Computed values

* Ba2NH [R-3m]: r2SCAN+rVV10 average volume per atom 23.5 A^3/atom [lab value: volume = 23.97 Å³/atom (293 K, diffraction)]
* PbGe2Br3Cl3 [P3]: rev-vdW-DF2 average volume per atom 28.8 A^3/atom
* NaBeAs [P63/mmc]: HSE06 average volume per atom 18.7 A^3/atom [lab value: volume = 18.85 Å³/atom (diffraction)]
* RbHClF [Cm]: r2SCAN average volume per atom 25.1 A^3/atom
* ZrCl4 [Cmmm]: r2SCAN+rVV10 average volume per atom 26.5 A^3/atom [lab value: ZrCl4 (P2/c): volume = 27.82 Å³/atom (diffraction)]
* RbCd4As3 [R-3m]: r2SCAN+rVV10 average volume per atom 26.7 A^3/atom [lab value: volume = 26.70 Å³/atom (200 K, diffraction)]
* LaSiH [Cmcm]: r2SCAN average volume per atom 18.1 A^3/atom
* AgHg2Te2I [Imm2]: HSE06+D3 average volume per atom 33.6 A^3/atom
* Na4Ba5W7O28 [P2]: r2SCAN average volume per atom 16.9 A^3/atom
* Cs3Au3As2 [R-3m]: r2SCAN+rVV10 average volume per atom 32.3 A^3/atom
* SrSiO2(OH)2 [Fdd2]: r2SCAN average volume per atom 10.8 A^3/atom
* CsPb2Ta3O10 [P4/mmm]: HSE06 average volume per atom 15.2 A^3/atom
* aluminum monosulfide [Pnnm]: r2SCAN+rVV10 average volume per atom 22.6 A^3/atom
* Ba2MgF6 [I4/mmm]: r2SCAN average volume per atom 14.8 A^3/atom
* TaSbO4 [P21/c]: r2SCAN average volume per atom 14.4 A^3/atom [lab value: TaSbO4 (Pnna): volume = 13.37 Å³/atom (diffraction)]
* Hg3SbF6 [P-3m1]: r2SCAN+rVV10 average volume per atom 19.4 A^3/atom